DFT results

InNbTaC in No. 187 | PBEsol+DMFT | largest lasting moment of a d shell in the paramagnet: 0.050 μB | largest instantaneous moment of a d shell: 1.701 μB | mass enhancement of the quasiparticles: 1.045
Ga<sub>2</sub>NiRh<sub>3</sub> in No. 164 | DFT (PBEsol) | bulk modulus: 222 GPa
SbScO<sub>3</sub> in No. 160 | r2SCAN meta-GGA | mean electronic relative permittivity: 4.362 | long-wavelength refractive index (mean over directions): 2.088 | birefringence (extraordinary less ordinary index): -0.118
Tl<sub>3</sub>AsSe<sub>3</sub> in No. 160 | DFT (PBEsol) (remark: without LO-TO splitting) | highest zone-center phonon frequency: 233 cm-1
NbAu<sub>3</sub>Te<sub>4</sub> in No. 215 | PET-MAD-S 1.6+D3(BJ) (machine-learned potential) | lowest optical phonon at the zone centre (negative if imaginary): 31.98 cm⁻¹
Mg2CdZnTe4 in Cm, -1.5% uniaxial strain along [010] | r2SCAN meta-GGA | static dielectric constant: 8.8
ordered Sn<sub>0.5</sub>Si<sub>0.5</sub>O<sub>2</sub> in No. 82, pressure: 5 GPa | PBEsol+D3(BJ) (remark: doubtful: it relaxed to a cell whose proportions differ from the given one's by over 8%) | volume: 12.7 Å³/atom
tetragonal GaAsS4 in I-4, no. 82 | PET-MAD-S 1.6+D3(BJ) (machine-learned potential) | bulk modulus: 26 GPa
GaNiAs in No. 129 | r2SCAN meta-GGA | volume: 15.1 Å³/atom
Sb<sub>4</sub>Se<sub>3</sub> in No. 62 | r2SCAN+D3(BJ) | lowest optical phonon at the zone centre (negative if imaginary): 14.23 cm⁻¹
Ti<sub>2</sub>WNbSi<sub>4</sub> in No. 25 | PBEsol+DMFT | largest lasting moment of a d shell in the paramagnet: 0.115 μB | largest instantaneous moment of a d shell: 1.722 μB | mass enhancement of the quasiparticles: 1.099
ZnTiN2 in I-42d | DD-PBE0 | theoretical smallest direct gap: 3.553 eV
ordered Ca<sub>2</sub>SnTe<sub>1.5</sub>Se<sub>1.5</sub> in No. 12 | HSE06 hybrid DFT | mean distance from Te to its 6 nearest neighbours: 3.141 Å | mean distance from Se to its 6 nearest neighbours: 3.063 Å
KCsS in No. 166 | HSE06 hybrid DFT | formation energy: -1.09 eV/atom
MgSe in R3m, +2% uniaxial strain along [1-100] | DFT (PBEsol) | theoretical band gap: 2.45 eV; vs experiment: unstrained MgSe (zinc blende, F-43m): band gap 4.05 eV (300 K)
Rb<sub>2</sub>TeO<sub>2</sub>F<sub>4</sub> in No. 87, -1.6% [001] uniaxial strain | r2SCAN meta-GGA | static dielectric constant: 4.9
AgPdSr<sub>2</sub> in No. 160 | MS0 | density of states within about 0.2 eV of the Fermi level: 0.613 states/eV per atom | mean Fermi velocity: 5.087 10⁵ m/s
ScYK<sub>2</sub>Te<sub>4</sub> in No. 10 | r2SCAN meta-GGA | volume: 34.2 Å³/atom
NbKRb<sub>2</sub>O<sub>4</sub> in No. 121 | r2SCAN meta-GGA | hole mass (harmonic mean over directions): 3.221 m_e | shear modulus (Hill average): 7.86 GPa | Young's modulus (Hill average): 21.80 GPa | elastic constant C11: 38.87 GPa | elastic constant C12: 25.92 GPa
MoYGe in No. 129 | DFT (PBEsol) | volume: 19.3 Å³/atom
Pt<sub>2</sub>CoCr in No. 123 | MACE-MPA-0 (machine-learned potential) | volume: 14.0 Å³/atom; vs experiment: volume 13.66 Å³/atom (diffraction)
TaRuCu4 in F-43m | r2SCAN meta-GGA (remark: without LO-TO splitting) | highest zone-center phonon frequency: 399 cm-1
ordered Zr<sub>0.5</sub>Ti<sub>0.5</sub>Te<sub>2</sub> in No. 10, shear strain of +1.8% between the [010] and [100] directions | DFT-LDA | lowest optical phonon at the zone centre (negative if imaginary): 83.40 cm⁻¹
Zn<sub>4</sub>BeSe<sub>3</sub>Te<sub>2</sub> in No. 44 | DFT (PBEsol) (remark: doubtful) | mean electronic relative permittivity: 7.872 | long-wavelength refractive index (mean over directions): 2.806
PdTiB in No. 164 | MACE-MPA-0 (machine-learned potential) | elastic constant C44: 35.83 GPa | Poisson's ratio (Hill average): 0.289 | longitudinal speed of sound in a polycrystal: 5.056 km/s | transverse speed of sound in a polycrystal: 2.753 km/s | elastic Debye temperature: 395.6 K
Bi<sub>6</sub>Ga<sub>5</sub>In in No. 156, under biaxial strain of -2% in the (0001) plane | r2SCAN meta-GGA (remark: doubtful: differences from other cells or methods may come from unequal k-meshes, smearings or other settings; without LO-TO splitting) | highest zone-center phonon frequency: 184 cm-1
V<sub>3</sub>NbTa<sub>2</sub> in No. 166 | DFT (PBEsol) | density of states within about 0.4 eV of the Fermi level: 1.118 states/eV per atom | shear modulus (Hill average): 57.76 GPa | Young's modulus (Hill average): 158.5 GPa | highest zone-centre vibration of the computed cell: 383.0 cm⁻¹ | energy of mixing from TaV2 and TaNb2 in the Fd-3m structure: 16.79 meV/atom | Poisson's ratio (Hill average): 0.372
Mo2C in P-3m1 | LAK | density of states within about 0.2 eV of the Fermi level: 0.463 states/eV per atom | mean Fermi velocity: 6.548 10⁵ m/s
MoLa<sub>6</sub>O<sub>12</sub> in No. 148, pressure: 2 GPa | DFT (PBEsol) | theoretical band gap: 2.43 eV
RbCsHCl in No. 160 | LC-ωPBE (remark: without LO-TO splitting) | highest zone-center phonon frequency: 558 cm-1
InPO<sub>4</sub> in No. 65 | DFT (PBEsol) | formation energy: -1.64 eV/atom
B2CTe in I-42d | DFT-LDA | volume: 11.0 Å³/atom